DFT results

We ran HSE06@PBE on ordered GeS0.25Se0.75 (space group Pm) (ε = -2.25% along [010], all other strain components zero) (remark: doubtful: the step to a band edge, which was taken from another method's bands, may not hold here) and found that its calculated direct gap E_g,dir is 1.279 eV.

When unstrained GeTe (distorted rock salt, R3m) is measured, the band gap is 0.6 eV. We ran HSE06@PBE on rhombohedral GeTe ((0001) in-plane biaxial strain of +1.5%, no out-of-plane cell relaxation) and found that its calculated band gap E_g is 0.80 eV.

We ran SevenNet-0+D3(BJ) (machine-learned potential) on γ-Ge3N4 (space group Fd-3m) and found that its V/N is 10.1 Å3/atom.

We ran r²SCAN on RuPd2Co3Si3 (space group Amm2) (+0.75% shear strain between [001] and [100]) and found that its electronic DOS in a window of about ±0.2 eV centered on the Fermi energy is 0.469 states/eV per atom, its spin polarization ratio near the Fermi energy is -18.59 % and its maximum spin magnetic moment on a single atom is 1.410 Bohr magnetons.

When NaZn2 (space group P6/mmm) (at p = 16 GPa) is calculated with PW91, the electronic DOS in a window of about ±0.2 eV centered on the Fermi energy is 0.253 states/eV per atom.

When AsVSe4 (space group P-6m2) is calculated with PBE+D3(BJ), the net magnetic moment μ is 0.15 μB per atom.

When CdZn3S2Se2 (space group P3m1) (on the lattice of MgZn3S2Se2) is calculated with HSE06@PBE, the calculated band gap E_g is 1.71 eV.

When ordered Ba0.5Ca0.5HfO3 (space group P4/mmm) is calculated with MACE-MPA-0+D3(BJ) (machine-learned potential), the E_form is -3.55 eV per atom.